Computed values

We ran vdW-DF on anatase hafnium dioxide ((001) biaxial strain, ε = -0.5%) and found that its calculated Eg (direct) is 4.687 eV. In experiments on unstrained HfO2 (monoclinic, P21/c), the smallest direct gap is 5.61 eV (powder, 300 K, diffuse reflectance).